Benchmark for CsFeI4 (P21/c)

Volume
- calculated, r²SCAN+U+rVV10: 43.12 Å³/atom
- expt.: 43.56 Å³/atom (diffraction)